Calculated properties

At the MACE-MPA-0 (machine-learned potential) level, La2SbTe (Imma) shows an incompressibility of 51 GPa.
According to r²SCAN, ScAl<sub>3</sub>P<sub>4</sub>S<sub>12</sub>Se<sub>4</sub> (P1) has a volume of 24.1 A^3/atom.
At the PBEsol level, OsN<sub>3</sub>O<sub>3</sub>Br (P6<sub>3</sub>mc) shows a theoretical minimum vertical band gap of 1.135 eV.
According to TASK, Ti<sub>3</sub>RuCoCu (I4/mmm) (+1.5% biaxial strain parallel to (001)) has a DOS within ~0.4 eV of E<sub>F</sub> of 0.662 states/eV per atom, a spin polarization near the Fermi level of 19.33 % and a max. atomic spin moment m<sub>s</sub> of 1.626 Bohr magnetons.
According to MACE-MPA-0 (machine-learned potential), In2Sb7 (P-31m) has a C<sub>11</sub> of 21.80 GPa, a C<sub>12</sub> of 16.26 GPa, a C<sub>13</sub> of 12.36 GPa, a C<sub>33</sub> of 54.81 GPa and a C<sub>44</sub> of 2.84 GPa.
In the lab, unstrained TeO3 (R-3c) shows a volume of 11.27 Å³/atom (diffraction). At the SG4 level, β-tellurium(VI) oxide (-0.8% uniaxial deformation along [0001]) shows a volume of 11.7 A^3/atom.
According to BEEF-vdW, D022 Mn3Ga (I4/mmm) (at 4 GPa) (remark: doubtful: it includes the strain energy of another functional's geometry) has an enthalpy difference with respect to the P63/mmc structure of -112.4 meV/atom.
According to PBEsol, Ga<sub>7</sub>AlAs<sub>2</sub>Sb<sub>6</sub> (Pm) (+2.4% biaxial strain parallel to (001)) has an energy relative to the unstrained structure of 7.327 meV/atom and a mean biaxial stress (tension positive) of 1.856 GPa.